DFT results

When WMo₃Te₈ (Pmm2, No. 25) is calculated with GLLB-SC (remark: doubtful), the hole mass (harmonic mean over directions) is 0.638 m_e.

We ran GGA-PBE on Sn₅S₄Se (Immm, No. 71) and found that its formation energy is -0.4 eV per atom.

When SrAl₂HfO₆ (R32, No. 155) is calculated with rSCAN, the electron effective mass is 0.72 electron masses.

We ran GGA-PBE on PtNi3Al4 (P4/mmm) (+2% biaxial strain in the (100) plane, other dimensions held) and found that its mean distance to the nearest neighbour is 2.555 Å, its shortest distance from Pt to its first shell of neighbours is 2.651 Å and its longest distance from Pt to its first shell of neighbours is 3.007 Å.

We ran GGA-PBE on Ge₅SiN₈ (F4̄3m, No. 216) (biaxially strained by -2% in the (001) plane) and found that its mean in-plane stress, positive in tension is -8.961 GPa.

When SrCu₂TiSe₄ (Ama2, No. 40) is calculated with GGA-PBEsol, the volume is 23 Å³ per atom.

We ran HSE06+D4 on silver sulfide (Pn3̄m, No. 224) and found that its calculated smallest direct gap is 2.789 eV. In experiments on Ag2S (P21/c), the band gap is 1.0 eV (diffuse reflectance spectroscopy).

When HfVSiGe (Pmm2, No. 25) (P = 10 GPa) is calculated with WC, the density of states within about 0.2 eV of the Fermi level is 0.482 states/eV per atom.

We ran GGA-PBEsol on MgScGaO₄ (R3m, No. 160) (biaxially strained by +3% in the (0001) plane) and found that its volume is 12 Å³ per atom.

We ran DFT-LDA on a nanosheet of TiSeTe (uniaxially strained by +2% along a shortest lattice vector) (remark: doubtful) and found that its work function is 5.2 eV.

We ran r2SCAN meta-GGA on B1 lanthanum phosphide (biaxially strained by -2.4% in the (001) plane) and found that its energy relative to the unstrained cell is 21.00 meV/atom and its mean in-plane stress, positive in tension is -5.228 GPa.

We ran SevenNet-0 (machine-learned potential) on NaMgPt₄ (P6̄, No. 174) and found that its lowest optical phonon at the zone centre (negative if imaginary) is 58.23 cm⁻¹.

When Zn₂SnSiO₆ (R3, No. 146) (biaxially strained by -2.4% in the (0001) plane) is calculated with PW91, the electron effective mass is 0.28 electron masses.

We ran r2SCAN meta-GGA on LiRh (P6̄m2, No. 187) (-3% biaxial (0001) strain at constant perpendicular cell length) and found that its density of states within about 0.2 eV of the Fermi level is 0.633 states/eV per atom, its mean Fermi velocity is 5.162 10⁵ m/s, its energy relative to the unstrained cell is 36.82 meV/atom and its mean in-plane stress, positive in tension is -15.57 GPa.

When MgMo4Al (C2/m) is calculated with PET-OMat-S (machine-learned potential), the lowest optical phonon at the zone centre (negative if imaginary) is 122.5 cm⁻¹.

We ran r2SCAN+rVV10 on La₂FeAlO₆ (Pmmm, No. 47) (remark: doubtful) and found that its largest spin moment on one atom is 3.856 μB.